Calculated properties

orthorhombic SrB2S4 (No. 66) was studied in HSE, where its calculated electronic band gap equals 3.46 eV.
rhombohedral RbHf7Zr2N10 (No. 166) was studied in r²SCAN, where its density equals 10.99 g/cm^3, its E_coh equals 7.03 eV per atom and its N(EF) equals 0.133 per eV per atom.
Within r²SCAN, rhombohedral Mn2Fe5AuN7 (No. 160) is found to have a formation energy per atom of -0.11 eV per atom.
hexagonal Zr2WC3 (No. 194) was studied in r²SCAN, where its G equals 197 GPa and its Young's modulus (Y) equals 479 GPa.
The (0001) surface of hexagonal Li2CuP (No. 194) was studied in RPBE (remark: on (0001), O next to Li, H to Li and P), where its RPBE activation energy for H2O dissociation from the gas phase equals 0.16 eV, its RPBE activation energy for H2O* dissociation equals 0.57 eV and its DFT-RPBE transition state energy for dissociative chemisorption of H2O equals 0.16 eV.
Within GGA-PBEsol, AlB2-type CrB2 (P6/mmm) is found to have an atomic volume of 7.5 Å³/atom. In the lab, it shows a volume of 7.82 Å³/atom (diffraction).
Within r²SCAN, orthorhombic Li6ZnO4 (No. 63) is found to have a bulk modulus of 89 GPa.
The (10-17) surface of AcPaC2 (R-3m) was studied in r²SCAN+rVV10, where its workfunction equals 2.26 eV.
orthorhombic FeTeSe (No. 19) was studied in r²SCAN, where its atomic volume equals 22.4 Å³/atom.
The (10-11) surface of rhombohedral Ir3Te2Se6 (No. 148) was studied in RPBE, where its DFT-RPBE adsorption energy E_ads of C equals 2.68 eV.
Within LDA, Ni2Sn5 (I4/mmm) is found to have a formation energy per atom of -0.18 eV per atom.
monoclinic Cd2Be2TeSe3 (No. 5) was studied in r²SCAN+rVV10, where its bulk modulus equals 62 GPa.
trigonal AgMnTeO6 (No. 163) was studied in r²SCAN, where its particle elongation (Gibbs–Wulff construction) equals 1, its flatness of the crystal's equilibrium form equals 1.7, its Wulff-averaged surface energy equals 0.77 J/m^2, its formation energy of a 5-nanometer particle equals -1.076 eV per atom and its {0001} Wulff area fraction equals 19 %.
Within r²SCAN+rVV10, tetragonal Li5Tl4Ag4Zn2In5S20 (No. 82) is found to have a total magnetic moment per atom of 0.00 μ_B/atom.
Within r²SCAN, the (20-1) surface of Na2Zn3O4 (C2/c) is found to have a γ_surf of 0.85 J/m^2.
Within r²SCAN, perovskite strontium hafnium sulfide (No. 62) is found to have a formation energy per atom of -2.09 eV per atom.
Within r²SCANh, monoclinic Ca11ThC24 (No. 12) is found to have a calculated electronic band gap of 0.33 eV.
Within r²SCAN+rVV10, the (100) surface of orthorhombic Rb2In2Te3Se (No. 42) (remark: may be polar) is found to have a γ_surf of 0.76 J/m^2.
Within r²SCAN, the (201) surface of orthorhombic Ca2PtO4 (No. 55) is found to have a γ_surf of 1.11 J/m^2.
Within r²SCAN, W6O17 (P2/m) is found to have a density of 7.12 g/cm^3, an E_hull (compound itself excluded from the hull) of 8 meV/atom, an E_coh of 6.48 eV per atom and a N(EF) of 0.16 per eV per atom.
orthorhombic PtSiSb (No. 61) was studied in r²SCAN, where its total magnetic moment per atom equals 0.00 μ_B/atom.
The (101) surface of monoclinic In3Te2Se2 (No. 12) was studied in r²SCAN+rVV10, where its workfunction equals 4.45 eV.
Within the RPA on parting layers (on PBEsol's orbitals, with r²SCAN+D4's spacing and relaxation), H2BPO5 (P1) is found to have an exfoliation energy per unit area at the RPA level of 35.5 meV/Å².
Within r²SCAN, rhombohedral Ni21Ga7B (No. 148) is found to have a total magnetic moment per atom of 0.14 μ_B/atom.